First-principles data

ScInAl4N6 [Cm], +3% biaxial strain in (001), no Poisson relaxation | GGA-PBE | mean nearest-neighbour (NN) spacing: 1.982 Å | minimum first-shell distance around N: 1.933 Å | longest N–neighbour distance in the first coordination sphere: 2.257 Å
TaNbN2 [P-6m2], P-6m2 order with 25% unlike pairs | r²SCAN | average DOS within approximately ±0.4 eV of the Fermi level: 0.165 states/eV per atom
AgAl [R-3m] | TPSS | average DOS within approximately ±0.2 eV of the Fermi level: 0.341 states/eV per atom
disodium molybdate [Fd-3m], (111)-plane biaxial strain: -1.5% | PET-MAD-S 1.6 (machine-learned potential) | atomic volume: 13.0 Å^3/atom [experiment: unstrained Na2MoO4 (Fd-3m): volume = 13.50 Å³/atom (298 K, diffraction)]
B1 aluminium nitride | PET-OMat-S (machine-learned potential) | G_VRH: 187.5 GPa | VRH-averaged elastic modulus E: 441.3 GPa | total energy per atom referenced to the wurtzite (B4) structure: 178.2 meV atom⁻¹ | ν_VRH: 0.177 | longitudinal acoustic velocity (polycrystalline average): 10.87 km s⁻¹ | polycrystalline shear wave velocity: 6.811 km s⁻¹ [experiment: AlN (P63mc): shear modulus = 131 GPa, Young's modulus = 320 GPa (ceramic), transverse speed of sound = 6280 m/s, or 6.28 km/s (ceramic); AlN (hexagonal, P63mc): Poisson's ratio = 0.25 (ceramic); AlN (wurtzite, P63mc): longitudinal speed of sound = 10127 m/s, or 10.127 km/s]
Bi2RuFeO6 [P4/mmm] | SevenNet-0 (machine-learned potential) | atomic volume: 12.5 Å^3/atom
tetragonal lead(II) titanate, (001)-plane biaxial strain: -1.5% | GW (G0W0 from PBE) | calculated electronic band gap: 3.33 eV
Pt3Cu [Pmmm] | GGA-PBEsol | atomic volume: 14.3 Å^3/atom
Hf2SSe3 [P-3m1], P-3m1 site ordering, fraction of unlike pairs = 12% | LDA (remark: doubtful: it includes the strain energy of another functional's geometry) | formation energy from the elements: -1.48 eV/atom
HfZrN2 [P4/mmm] | RPBE | average DOS within approximately ±0.2 eV of the Fermi level: 0.327 states/eV per atom | average electron speed at the Fermi level: 9.624 10⁵ m/s
GaAlSb2 [P-4m2], at 1 GPa | GGA-PBE | lowest ω_opt(Γ) (< 0 if imaginary): 58.17 1/cm
Mg4OsN4 [P-43m] | GGA-PBEsol | average DOS within approximately ±0.2 eV of the Fermi level: 0.599 states/eV per atom | spin polarization near EF: -17.34 %
WCrB8 [C2/m], (001)-plane biaxial strain: +3.6% | GGA-PBE | a: 7.744 Å | unit-cell parameter b: 3.031 Å | unit cell dimension c: 7.340 Å | density: 6.282 g/cm³ | mean nearest-neighbour (NN) spacing: 1.862 Å | minimum first-shell distance around B: 1.775 Å
Hf4SSe7 [Cm] | MACE-MPA-0+D3(BJ) (machine-learned potential) | G_VRH: 26.48 GPa | VRH-averaged elastic modulus E: 63.05 GPa | ν_VRH: 0.190
Mg2Cd4ZnSe7 [R3m] | GGA-PBEsol | a: 4.228 Å | unit cell dimension c: 72.61 Å | density: 4.947 g/cm³ | mean nearest-neighbour (NN) spacing: 2.566 Å | minimum first-shell distance around Zn: 2.442 Å | longest Zn–neighbour distance in the first coordination sphere: 2.534 Å
Ga2AlP2As [P3m1], at 6 GPa | SCAN | atomic volume: 20.0 Å^3/atom
Y2GaInN4 [Cm] | HSE06 | calculated electronic band gap: 1.75 eV
FeRhPtAl [Pmmm] | r²SCAN (remark: doubtful: it includes the strain energy of another functional's geometry) | formation energy from the elements: -0.66 eV/atom
InAlO3 [R3m] | LDA | elastic stiffness coefficient c33: 348.3 GPa | elastic stiffness coefficient c44: 109.8 GPa | ν_VRH: 0.304 | longitudinal acoustic velocity (polycrystalline average): 7.471 km s⁻¹ | polycrystalline shear wave velocity: 3.966 km s⁻¹ | elastic Debye temperature θD: 599.3 K
D022 VPt3 | SCAN | average DOS within approximately ±0.2 eV of the Fermi level: 0.774 states/eV per atom | average electron speed at the Fermi level: 3.927 10⁵ m/s | spin polarization near EF: 33.80 % | highest spin moment of any atom: 1.183 μB [experiment: VPt3 (phase not stated): ordered moment = 1 μB (for V, 1.7 K, atomically ordered)]
TiNbAl6 [Cmmm] | PBEsol+SOC (remark: doubtful: it includes the strain energy of another functional's geometry) | formation energy from the elements: -0.42 eV/atom
MgCdZn3S5 [R3m] | MACE-MPA-0+D3(BJ) (machine-learned potential) (remark: without LO-TO splitting) | highest-frequency Γ mode without LO–TO splitting: 379 1/cm
zinc-blende boron nitride, (001)-plane biaxial strain: +1% | PBE+D4 | calculated minimum direct band gap: 8.616 eV [experiment: BN (hexagonal (h-BN), P63/mmc): smallest direct gap = 6.4 eV (film, 300 K, photocurrent spectroscopy)]
PbCdSe2 [R-3m] | LDA | lowest ω_opt(Γ) (< 0 if imaginary): 63.46 1/cm
Fe3Pt4Ni5 [Pmmm] | PW91 | average DOS within approximately ±0.4 eV of the Fermi level: 0.914 states/eV per atom | spin polarization near EF: -50.20 % | highest spin moment of any atom: 2.956 μB
Ba2SrO3 [P-3m1] | SevenNet-l3i5 (machine-learned potential) (remark: without LO-TO splitting) | highest-frequency Γ mode without LO–TO splitting: 378 1/cm
CsKCl2 [R-3m], at 4 GPa | GGA-PBEsol | low-frequency dielectric constant: 4.6
Ni3Ga2VO8 [R-3m] | PBE+U | net magnetization: 0.50 μB/atom
Pd [Fm-3m] | r²SCAN | average DOS within approximately ±0.2 eV of the Fermi level: 2.061 states/eV per atom | average electron speed at the Fermi level: 2.927 10⁵ m/s
Bi5Sb3Se12 [Pm] | PBE0@PBE | calculated minimum direct band gap: 2.129 eV
Ag2CoGeO4 [P-3m1], +2% biaxial strain in (10-10), no Poisson relaxation | PBE+D3(BJ) | calculated electronic band gap: 0.00 eV
Ag2InGaTe4 [Ama2], (001)-plane biaxial strain: +1% | PET-OMAD-S (machine-learned potential) | E_strain: 0.730 meV atom⁻¹ | average of the two in-plane principal stresses (tension taken as positive): 0.366 GPa